Compound & Space group & Case & Theory & Calculated band gap [eV] & experiment \\
\hline
(010) Mn surface & #63 & 13.7 Å film & BEEF-vdW & 0.0 & bulk Mn (P4132): band gap 0 eV (a metal, no gap) \\
V2Ca2O7 & #12 & - & HISS & 5.6 & V2Ca2O7 (P-1): band gap 2.67 eV (powder, UV-visible absorption edge) \\
Ba2SiO4 & P21/m & (010) surface, 8.5 Å film & HSE12s & 4.8 & - \\
AlIn4As5 & #82 & - & r²SCAN & 0.6 & - \\